When magnesium cadmium zinc oxide (Mg2CdZnO4) (space group P4mm) is calculated with PBE0@PBE, the computed width of the largest electronic gap close to EF is 2.472 eV and the computed highest occupied to lowest unoccupied eigenvalue gap is 2.472 eV.
When Mo4SSe7 (space group P3m1) is calculated with HSE06@PBE, the computed width of the largest electronic gap close to EF is 1.053 eV and the computed highest occupied to lowest unoccupied eigenvalue gap is 1.053 eV.
We ran PBEsol on a H_O center in quartz (silicon(IV) oxide) (space group P3121) (on 1 of 18 sublattice sites) and found that its computed width of the largest electronic gap close to EF is 2.885 eV and its computed highest occupied to lowest unoccupied eigenvalue gap is 1.252 eV. When undoped SiO2 (quartz, P3121) is measured, the band gap is 9.0 eV (approximate).
When Pb3Se2Te (space group C2/m) is calculated with AM05, the computed width of the largest electronic gap close to EF is 0.418 eV and the computed highest occupied to lowest unoccupied eigenvalue gap is 0.418 eV.
We ran HSE06@PBE on a neutral V_F center in Cs2FCl (space group R-3m) (-1.2% biaxial strain in the (0001) plane of the ordered structure, 28-atom supercell) and found that its computed width of the largest electronic gap close to EF is 5.036 eV, its computed highest occupied to lowest unoccupied eigenvalue gap is 0.558 eV, its net μ_spin per cell is 1 μ_B and its largest atomic spin magnetic moment is 0.011 μ_B.
When a neutral Li_i center in GeSi2O6 (space group C2) (36-atom supercell) is calculated with PBEsol, the computed width of the largest electronic gap close to EF is 3.676 eV and the computed highest occupied to lowest unoccupied eigenvalue gap is 0.000 eV.
When a neutral V_O center (site 2 of 4) in SnSi3O8 (space group C2) (24-atom supercell) is calculated with PBE0@PBE, the computed width of the largest electronic gap close to EF is 5.487 eV and the computed highest occupied to lowest unoccupied eigenvalue gap is 5.487 eV.
When a neutral V_Ge center in GeSiN2O (space group Cm) (-2.25% biaxial strain in the (100) plane of the ordered structure, 30-atom supercell) is calculated with HSE06@PBE, the computed width of the largest electronic gap close to EF is 2.285 eV, the computed highest occupied to lowest unoccupied eigenvalue gap is 1.690 eV, the net μ_spin per cell is 4 μ_B and the largest atomic spin magnetic moment is 0.355 μ_B.
We ran PBEsol on Sb substituting for Ge in HfGeO4 (space group Cmmm) (under -0.8% of biaxial strain in the (010) plane (on the ordered crystal's own axes), 1 in 4) and found that its computed width of the largest electronic gap close to EF is 1.588 eV and its computed highest occupied to lowest unoccupied eigenvalue gap is 0.000 eV.
We ran rSCAN on a neutral Al_B center in AlB2N3 (space group Cm) (36-atom supercell) and found that its computed width of the largest electronic gap close to EF is 3.637 eV and its computed highest occupied to lowest unoccupied eigenvalue gap is 3.637 eV.
We ran HSE06 on hafnium titanium oxide (HfTi3O8) (space group P2/m) and found that its computed width of the largest electronic gap close to EF is 3.489 eV and its computed highest occupied to lowest unoccupied eigenvalue gap is 3.489 eV.
We ran PBE+D3 on CdZnSSe (space group Cm) and found that its computed width of the largest electronic gap close to EF is 1.167 eV and its computed highest occupied to lowest unoccupied eigenvalue gap is 1.167 eV. Measurements on Cd0.5Zn0.5S0.5Se0.5 (wurtzite, P63mc) find a band gap of 2.43 eV (film, 300 K, optical transmission).